Calculated properties

compound & space group & case & theory & remark & ω_max(Γ) [cm^-1] & experimental value \\
\hline
monoclinic Rb2PbCd2Se4 & C2/m, no. 12 & +1% [010] uniaxial strain & PBEsol & without LO-TO splitting & 198 & - \\
orthorhombic ordered In0.5Al0.5P0.5As0.5 & Pmm2, no. 25 & uniaxial ε_[001] = +1.5%, ε⊥ = 0 & PET-MAD-S 1.6 (machine-learned potential) & without LO-TO splitting & 413 & - \\
rhombohedral Pt2Cu3 & R-3m, no. 166 & -1.2% biaxial strain parallel to (0001) & PBEsol & without LO-TO splitting & 255 & - \\
tetragonal Pd2Ni & I4/mmm, no. 139 & - & EAM (force field) & without LO-TO splitting & 227 & - \\
tetragonal ordered Rb1.5K0.5O & P-4m2, no. 115 & - & PBEsol & without LO-TO splitting & 285 & - \\
C15 NbCr2 & Fd-3m & +0.8% uniaxial strain along [001] & HSE06 & without LO-TO splitting & 416 & - \\
monoclinic Sr2Au4ZnAgAl4 & C2/m, no. 12 & external pressure of 1 GPa & PET-MAD-S 1.6 (machine-learned potential) & without LO-TO splitting & 301 & - \\
tetragonal NbZrGe2As2 & P4mm, no. 99 & in the HfZrGe2As2 lattice & HSE06 & without LO-TO splitting & 246 & - \\
tetragonal B5N4Sb & I-4, no. 82 & - & GFN1-xTB (tight binding) & without LO-TO splitting & 1045 & - \\
orthorhombic GaAl2As2Sb & Imm2, no. 44 & +3.6% biaxial strain parallel to (010) & PBEsol & without LO-TO splitting & 329 & - \\
orthorhombic MgIr3 & Imm2, no. 44 & -2.25% biaxial strain parallel to (001) & PBEsol & without LO-TO splitting & 377 & - \\
chalcopyrite CuInS2 & - & +3% biaxial strain in (001), no Poisson relaxation & SOGGA & without LO-TO splitting & 292 & unstrained CuInS2 (I-42d): highest zone-centre phonon = 328 cm⁻¹ (infrared spectroscopy) \\